First-principles data

We ran r²SCAN on intermetallic Pa₂U [P6₃mc] and found that its heat of formation is 0.12 eV per atom. When HfCu4Ga3 [P4/mmm] is calculated with r²SCAN, the average volume per atom is 14.0 Å³/atom. When Ti₂WB₆ (titanium tungsten boride) [P6/mmm] is calculated with r²SCAN, the average volume per atom is 8.5 Å³/atom. Measurements on Cs2AgIBr2 (Pnma) find a band gap of 3.53 eV (powder, UV-vis absorption). When Cs₂AgIBr₂ [Pnma] is calculated with HSEsol, the theoretical lowest direct bandgap is 3.79 eV, the theoretical band gap in the presence of spin-orbit coupling is 3.56 eV, the density ρ is 4.54 g cm⁻³ and the formation energy with respect to competing phases is 16 meV/atom. When Cd₂OS [I-42d] is calculated with HSE06, the theoretical lowest direct bandgap is 1.32 eV and the density ρ is 5.57 g cm⁻³. We ran r²SCAN on Na₃Pd₂Sb (sodium palladium antimonide) [Amm2] and found that its theoretical energy band gap is 0.00 eV. When TiFeCo₄Ge₂ (titanium iron cobalt germanide) [R-3m] is calculated with r²SCAN, the density ρ is 8.44 g cm⁻³, the formation energy with respect to competing phases is 15 meV/atom, the atomization energy per atom is 4.84 eV per atom and the N(EF) is 0.21 per eV per atom. Measurements on BiCrO3 (C2/c) find a saturation moment per atom of 0.01 μB (in a saturating field, approximate weak net moment of antiferromagnet, below 120 K). Measurements on BiCrO3 (C2/c) find an ordered moment of 2.55 μB (for Cr, by neutron diffraction). We ran r2SCAN+U on bismuth chromite (BiCrO₃) [Fd-3m] and found that its maximum on-site magnetic moment is 2.04 Bohr magnetons, its magnetisation μ0M is 0.42 T, its absolute value of the spin polarization at EF is 81 % and its energy gain of the FM state over the most stable alternative spin configuration is 105 meV per magnetic atom. We ran r²SCAN on Y₅Fe₂Te₂ (yttrium iron telluride) [Cmcm] and found that its heat of formation is -0.70 eV per atom. We ran r²SCAN on VRe₄B₃ (vanadium rhenium boride) [I4/mcm] and found that its heat of formation is -0.30 eV per atom. We ran r²SCAN on Y3Co2Ni7 [R-3m] and found that its average volume per atom is 14.3 Å³/atom. When KCu₂Sb₂ (potassium copper antimonide) [I4/mmm] is calculated with r2SCAN+rVV10, the density ρ is 5.88 g cm⁻³, the atomization energy per atom is 3.13 eV per atom and the N(EF) is 0.248 per eV per atom. In the lab, KNaThF6 (P-3) shows a volume of 15.10 Å³/atom (diffraction). We ran r²SCAN on KNaThF6 [P-3] and found that its average volume per atom is 14.4 Å³/atom. We ran r²SCAN on Ca₂RhN₂ (calcium rhodium nitride) [I4/mmm] and found that its density ρ is 4.43 g cm⁻³, its atomization energy per atom is 4.56 eV per atom and its N(EF) is 0.57 per eV per atom. We ran a constant relaxation time in r2SCAN with spin-orbit coupling on CsInBiSb (cesium indium bismuth antimonide) [C2/m] (temperature: 300, doping: 20) and found that its n-type Seebeck coefficient S (CRTA, n = 10²⁰ cm⁻³, T = 300 K) is -117 μV K⁻¹ and its p-type Seebeck coefficient S (CRTA, p = 10²⁰ cm⁻³, T = 300 K) is 105 μV K⁻¹. When La₂TcO₄ (lanthanum technetium oxide) [I4/mmm] is calculated with r2SCAN+rVV10, the average volume per atom is 15.0 Å³/atom. We ran GW (G0W0 from r2SCAN) on LiHf₂N₃ (lithium hafnium nitride) [Cmcm] and found that its theoretical energy band gap is 1.66 eV. When BiBr3 (P21/c) is measured, the density is 5720 kg/m³ (298 K). We ran r2SCAN+D4 on bismuth tribromide (BiBr₃) [R-3c] and found that its density ρ is 5.51 g cm⁻³ and its formation energy with respect to competing phases is 32 meV/atom. We ran r²SCAN on intermetallic CaPtPb [P4/nmm] and found that its density ρ is 9.59 g cm⁻³, its formation energy with respect to competing phases is 239 meV/atom, its atomization energy per atom is 4.09 eV per atom and its N(EF) is 0.54 per eV per atom. We ran r2SCAN+U on MnSnO₄ (manganese tin oxide) [I4₁md] and found that its theoretical lowest direct bandgap is 1.51 eV. When Y2CoRuO6 [P21/c] is calculated with r2SCAN+U, the density ρ is 6.30 g cm⁻³ and the formation energy with respect to competing phases is 8 meV/atom. We ran r²SCAN on Ti₂VB₄C [P6₃/mmc] and found that its bulk modulus is 269 GPa. When Cs2CuVS4 [Fddd] is calculated with r2SCAN+rVV10, the average volume per atom is 28.6 Å³/atom. We ran r²SCAN on intermetallic PtCuAl [P4/nmm] and found that its heat of formation is -0.56 eV per atom. When NbTcB (niobium technetium boride) [P-62m] is calculated with r²SCAN, the average volume per atom is 12.4 Å³/atom. We ran r2SCAN+U on MnHfF₆ (manganese hafnium fluoride) [Cmcm] and found that its average volume per atom is 19.0 Å³/atom. When NaBiMnO₄ (sodium bismuth manganese oxide) [P4/nmm] is calculated with r2SCAN+U (remark: the magnetic order is undecided), the maximum on-site magnetic moment is 2.37 Bohr magnetons, the magnetisation μ0M is 0.41 T and the energy gain of the FM state over the most stable alternative spin configuration is 0.0 meV per magnetic atom. We ran r2SCAN+U on sodium hexachloromolybdate(III) (Na₃MoCl₆) [P-31c] (remark: the magnetic order is undecided) and found that its net magnetization is 0.30 μB per atom. When NiPt₃Si₂ (nickel platinum silicide) [P-62m] is calculated with r²SCAN, the density ρ is 14.26 g cm⁻³, the formation energy with respect to competing phases is 67 meV/atom, the atomization energy per atom is 5.81 eV per atom and the N(EF) is 0.17 per eV per atom. We ran r²SCAN on monoclinic FeNbO4 [P2/c] and found that its density ρ is 5.41 g cm⁻³, its formation energy with respect to competing phases is -1 meV/atom and its atomization energy per atom is 6.13 eV per atom. When V3Sn [Pm-3n] is calculated with r²SCAN, the density ρ is 7.10 g cm⁻³, the formation energy with respect to competing phases is -19 meV/atom, the atomization energy per atom is 4.47 eV per atom and the N(EF) is 0.18 per eV per atom. We ran r²SCAN on intermetallic LiTmAg₃Al [R3m] and found that its density ρ is 7.71 g cm⁻³, its formation energy with respect to competing phases is 39 meV/atom and its N(EF) is 0.24 per eV per atom.